Simulation summary

compound; space group; case; functional; remark; result; experiment
monoclinic HfO₂; P2₁/c; Sc-Sc pair (Sc_Hf–Sc_Hf), charge -1, spin 1/2, about C1 symmetry, nucleus: Sc with 7 O at 2.06 to 2.26 Å, part of the defect, 2.14 Å from the atom with the most spin; HSE06 hybrid DFT; "not checked against measurements; this charge is never the stable one"; "quadrupole coupling eQVzz/h of ⁴⁵Sc -3.70 MHz; field-gradient asymmetry η 0.74"; -
amorphous Ru₅₀Zr₅₀ with one added K atom; -; relaxed from the largest voids, site-averaged; PBEsol on r2SCAN geometries; "not checked against measurements; a learned potential made the glass"; "solution energy (against bulk K) 3.74 eV; solution energy at the easiest hop's saddle (against bulk K) 4.90 eV"; -
gaseous SiCl2(NEt2); -; name: dichloro(diethylamido)silicon; binary-encounter-Bethe (BEB) theory on G0W0 levels//ωB97X-D3(BJ); this method missed its lab check; peak total electron-impact ionization cross section 23.9 Å²; -
amorphous Ru₅₀Zr₅₀ with one added V atom; -; relaxed from the largest voids, site-averaged; PBEsol on r2SCAN geometries; "the same calculation in r2SCAN missed its lab check; a learned potential made the glass; some hops end in hardly any well; single hops understate the barrier to diffusion"; barrier of the easiest single hop 1.21 eV; -
Ge(100)-(2×1), with one H on each dimer atom; -; "F atom (in HF, which has no bond to the surface; bonded to H; donating an H bond to F) of reacted F2 (split into HF (with H from the slab, with no bond to the surface) and F (on Ge)), coverage 0.78 per nm²"; r2SCAN on r2SCAN+rVV10 geometries; other products may be lower; "Bader charge of F (ground state) -0.83 e; Bader charge of F (with the core hole, counting its charge) -0.04 e; adsorbate's gain of Bader electrons with the core hole (which overstates the charge transfer) 0.11"; -
Si(100)-2×1 fully covered by F-Si-Si-F dimers; -; one impact of a neutral 75 eV Ar atom, incident along the normal, aimed at a point 0.1 Å from the middle of the widest gap between the top atoms, on a line that passes 1.89 Å from Si 1.2 Å below the top and 0.15 Å from Si 2.5 Å below the top, slab at 0 K, depth below the host's uppermost atom (above it counts as negative); r2SCAN molecular dynamics; one trajectory, not a mean; "kinetic energy of the slab (at 21.3 fs) 0.21 eV; kinetic energy of the slab (at 25.1 fs) 3.04 eV; kinetic energy of the slab (at 26.9 fs) 14.94 eV; kinetic energy of the slab (at 87.1 fs) 50.52 eV; kinetic energy of the slab (at 211.9 fs) 7.95 eV; kinetic energy of the slab (at 336.9 fs) 5.11 eV"; -
fluorinated wurtzite-phase ZnO(101̄0) carrying 11.9 F/nm²; -; "O atom (bonded to H and C; donating an H bond to O) of intact adsorbed hexafluoroacetylacetone (enol), surface coverage 0.75 nm⁻²"; PBEsol ΔSCF on r2SCAN+rVV10 geometries; "its lab check passed, but had no case like this; the surface is metastable, as it has a lower form; at best metastable, as a reacted form is lower; a bond of the surface opens; less sure, as electrons probably drifted into a level that the hole pulls down"; "core-level O 1s binding energy (from the vacuum level of the adsorbate-free surface, calibrated to one measured line) 540.66 eV; core-level O 1s binding-energy shift (relative to the substrate's own line) 3.47 eV"; -
layered hexagonal phase of ZnO with a cobalt cation fraction of 16.7%, constrained to stay flat; -; fully relaxed, single Zn₄₀Co₈O₄₈ SQS; HSE06 on r2SCAN+rVV10 geometries; "this method missed its lab check; a structure has almost no gap, so the k-mesh may be too coarse"; computed band gap (counting any defect levels) 2.07 eV; -
V_N near the Al₂SiO₅/GaN(0001) interface; -; 1.5 Å into the GaN from interface 1, the Ga face, (0001), of GaN against Al2SiO5, at a site bonded to 4 Ga, Fermi level at the VBM of GaN, against N2 molecules; HISS; "one site in one model; the defect moves or rebonds away from this site; includes a wider rearrangement of the stack; not converged with the cell's size; not checked against measurements"; "formation energy (charge +3) -5.19 eV; formation energy (charge +2) -2.06 eV"; -
Nb; Im3̄m; -; DFT (PBEsol); -; volume 17.5 Å³ per atom; volume 18.56 Å³/atom (diffraction)
hydroxylated (101) surface of α-cristobalite SiO₂, 4.9 OH nm⁻², all single silanols; -; "reaction O-TaCl4* + AlHMe2 → O-TaHCl3* + AlMe2Cl (ligand swap with a co-reactant; following O-H* + TaCl5 → O-TaCl4* + HCl; the grafted Ta is bonded to one O and one OH of the surface), in-plane supercell area 1.63 nm²"; RPBE//r2SCAN+rVV10; "not checked against measurements; the saddle may be that of another motion"; "activation barrier (largest rise from a minimum to a saddle) 0.41 eV; transition-state energy (relative to the separated reactants) -0.25 eV; reverse barrier (from the adsorbed products) 0.71 eV; overall barrier (largest rise from any state to a later one, desorption included) 0.53 eV"; -
Si₂H₆ adsorbed on Si-terminated PtSi(011) (b < a < c) precovered with 5.1 F nm⁻²; -; slab cell with a surface area of 1.58 nm²; r2SCAN+rVV10//rev-vdW-DF2; "the same calculation in rev-vdW-DF2 missed its lab check on clean surfaces; it may split as it lands"; "adsorption energy (negative if bound) -0.48 eV; change in adsorption energy from the clean surface (positive if weaker) -0.11 eV"; -
a shorted capacitor of tetragonal (P4mm) PbZr0.5Ti0.5O3 (001) between TiC(001) electrodes; -; 16 cation planes thick, ending in (Zr,Ti)O2 below and PbO above, ordered alloy, rock-salt TiC strained to fit the film, abrupt single-domain model, polarized away from the top interface; LDA on r2SCAN+rVV10 geometries; "not checked against measurements; the electrode is strained by up to 7.7%; carriers spilled into the film in r2SCAN+rVV10, so barriers and fields reflect a pinned band edge, not the interface"; out-of-plane electric field in the film (negative if it opposes the polarization) -4.5 MV/cm; -
HCOOH* dissociation into CHOH* + O* on the Mo(321) surface at an acac coverage of 1.8 nm⁻²; -; 1.67 nm² cell, acac: acetylacetonate; r2SCAN+rVV10//rev-vdW-DF2; "the same calculation in rev-vdW-DF2 missed its lab check on clean surfaces' barriers; the layer has a lower arrangement that the search missed; any barrier to entering the layer is left out"; energy of the transition state relative to the gas-phase reactant -1.40 eV; -
co-substituted antipolar Pbca-HfO₂ with Sc at a cation fraction of 6.25% and H at an anion fraction of 3.12%; -; fully relaxed, single Hf₃₀Sc₂O₆₂H₂ SQS; r2SCAN+rVV10; not checked against measurements; "shortest edge of the pseudocubic cell 4.989 Å; middle edge of the pseudocubic cell 5.052 Å; longest edge of the pseudocubic cell 5.211 Å"; -
orthorhombic (Pca2_1) Hf₀.₅Zr₀.₅O₂(111) ferroelectric capacitor with Ru(0001) electrodes at zero bias; -; 6 cation planes thick, ordered alloy, hcp Ru strained to fit the film, single domain, polarization counted from cubic fluorite, with Ga in place of all the outermost cations and 1/2 O removed for each outermost cation at its top interface, polarized toward the top interface; RPBE on r2SCAN+rVV10 geometries; "the same calculation in HSE06 missed its lab check; an interface reacted"; "electron barrier (interface that the polarization points away from) 1.66 eV; electron barrier (interface that the polarization points toward) 2.46 eV; hole barrier (interface that the polarization points away from) 2.46 eV; hole barrier (interface that the polarization points toward) 1.67 eV"; -
a-InGaZnO (In:Ga:Zn = 3:1:1); -; "O atom (bonded to 3 In and 1 Ga; 3.64 Å from the defect) at an O vacancy holding two H (charge 0; as two H on metals; the missing O was bonded to 4 In; nearest metals In at 2.1 Å, In at 2.2 Å, In at 2.4 Å, In at 2.6 Å and In at 3.8 Å)"; r2SCAN meta-GGA; "such values missed their lab check; a learned potential made the glass; the structure isn't a minimum in HSE06"; "quadrupole coupling C_Q of ¹⁷O 2.11 MHz; field-gradient asymmetry η 0.78"; -
a shorted capacitor of polar (Pca21) Hf0.5Zr0.5O2 (001) between Ti-ended TiN(111) electrodes; -; 8 cation planes thick, ordered alloy, rock-salt TiN strained to fit the film, abrupt single-domain model, polarization counted from cubic fluorite, polarized from bottom to top, with one added H atom between cation planes 5 and 6 from the bottom, one per 79 Å², neutral cell, planes counted from the interface that the polarization points away from; r2SCAN+rVV10; "not checked against measurements; the film became distorted at an interface"; "mean cation Bader charge in cation plane 7 2.55 e; mean cation Bader charge in cation plane 8 2.00 e"; -
amorphous Ga-Zn-O with Ga:Zn = 1:1; -; "H atom (neighbours Ga at 1.60 Å (which has 4 O), Zn at 1.84 Å (3 O); nearest O at 2.80 and 2.81 Å) at an O vacancy holding one H (charge +1; as H on metal; the missing O was bonded to 2 Ga and 1 Zn; nearest metals Ga at 1.8 Å, Zn at 2.0 Å, Ga at 3.1 Å, Ga at 3.5 Å and Zn at 3.6 Å)"; r2SCAN meta-GGA; "such values missed their lab check, which had only other elements; a learned potential made the glass"; "quadrupole coupling C_Q of ²H 0.087 MHz; field-gradient asymmetry η 0.10"; -
F on O's site in amorphous In-Ga oxide (In:Ga = 1:2); -; mean over sites; HSE06 (relaxed in HSE06); "a learned potential made the glass; not checked against measurements; a lower hop is often missed; one hop doesn't show how mobile it is; the sites that gave a value needn't be typical"; lowest single-hop barrier (charge +1, F moves to another place) 1.72 eV; -
wurtzite Zn0.67Mg0.33O with Ga on 4.17% of the cation sites and compensating vacancies on 2.08% of the cation sites; -; stress-free, one quasi-random Zn29Mg16Ga2O48 cell; r2SCAN+rVV10; not checked against measurements; electromechanical coupling kt² 14.4 %; -
reaction of SiHCl₃ with HBr to form SiHBrCl₂ and HCl in the gas phase; -; -; PBE0-D3(BJ)//ωB97X-D3(BJ); the same calculation in ωB97M-V missed its lab check on activation energies; activation enthalpy at 298 K (from separated reactants, singlet path) 136.8 kJ/mol; -
monoclinic (P21/c) HfO2 with Sr on 6.25% of the cation sites and W on 6.25% of the cation sites; -; stress-free, one quasi-random Hf28Sr2W2O64 cell; r2SCAN meta-GGA; not checked against measurements; mean optical permittivity 4.65; -
a-InGaZnO (In:Ga:Zn = 5:1:6); -; O atom (bonded to 2 In and 1 Zn at 1.95 to 2.11 Å), no defects, quench #6; LAK on r2SCAN geometries; "such values missed their lab check; a learned potential made the glass"; quadrupole coupling C_Q of ¹⁷O -4.85 MHz; -
hafnon (HfSiO₄); -; Si-B pair (Si_Hf–B_Si), charge -2, spin 1/2, about Cs symmetry, nucleus: Si with 3 O at 1.75 to 1.80 Å, part of the defect and with the most spin; HSE06 hybrid DFT; -; "net spin on the atom (in its Voronoi cell) 0.606 electrons; net s spin on the atom (in its PAW sphere) 0.263 electrons; net p spin on the atom (in its PAW sphere) 0.148 electrons; net d spin on the atom (in its PAW sphere) 0.002 electrons"; -
Os₂Al₃; I4/mmm; freestanding nanowire (growth direction [100], diameter 1.34 nm), wire stoichiometry Al₁₉Os₁₃, 32 atoms in the 1D unit cell, temperature 300 K, axial current flow; PBEsol on rescaled r2SCAN geometries; "not checked against measurements; functionals differ widely on its moments; its moments gain little, and may vanish with more k-points"; "ballistic conductance 11.9 G₀; ballistic conductance per cross-sectional area 0.655 ×10¹⁵ S/m²; ratio to the bulk's ballistic conductance per area 1.18; ratio to the bulk's conductivity (at the same constant relaxation time) 0.843"; -
ordered Hf₀.₅Zr₀.₅O₂; Pc; Y-Al pair (Y_Hf–Al_Hf), polar orthorhombic phase, Hf and Zr in alternate (001) planes, charge -1, spin 1/2, about C1 symmetry, nucleus: Zr with 7 O at 2.02 to 2.33 Å, 2.33 Å from the atom with the most spin; PBEsol on HSE06 geometries; "this charge is never the stable one; the isotropic part lacks core polarization"; axial ⁹¹Zr hyperfine coupling b (A∥ = a + 2b) -0.36 MHz; -
a-InGaZnO (In:Ga:Zn = 4:1:1); -; "12 O atoms (those within 4 Å of the defect) at an O vacancy holding one H (charge +1; as H on metal; the missing O was bonded to 2 In, 1 Ga and 1 Zn; nearest metals Ga at 1.9 Å, In at 2.3 Å, Zn at 2.5 Å, In at 2.7 Å and In at 3.9 Å)"; r2SCAN meta-GGA; "not checked against measurements; a learned potential made the glass; without the cell's charged background, about 0.2 eV higher per unit of positive charge"; mean initial-state O 1s binding-energy shift (relative to the same atoms without the defect) 0.17 eV; -
O atom in an interstitial position near the boundary between monoclinic ZrO₂(001) and amorphous SiO₂; -; 3.6 Å into the monoclinic ZrO2 from interface 1, bonded to 1 O + 3 Zr at charge +2, bonded to 3 Zr at charge -2; HSE06 hybrid DFT; "one site in one model; its depth differs with its charge; this method missed its lab check"; isotropic O-17 hyperfine coupling of the atom with the most spin (charge state -1) -64.5 MHz; -
ZrN; Fm3̄m; In interstitial (Inᵢ); RPBE on r2SCAN geometries; "not checked against measurements; it pushes an atom of N off its site"; solution energy (against bulk In) 11.88 eV; -
Ta2C; P-3m1; Au on C's site; RPBE on r2SCAN geometries; not checked against measurements; solution energy (against bulk Au and diamond) 7.92 eV; -
CuAl₂; I4/mcm; K impurity, element-rich limits at μi = μi(pure element) or where a vacancy formation energy reaches zero, other compounds neglected; PBEsol on r2SCAN geometries; the same calculation in r2SCAN missed its lab check; "equilibrium activation energy of diffusion by Al vacancies, from its most stable site (Cu-rich) 1.82 eV; equilibrium activation energy of diffusion by Al vacancies, from its most stable site (Al-rich) 2.08 eV"; -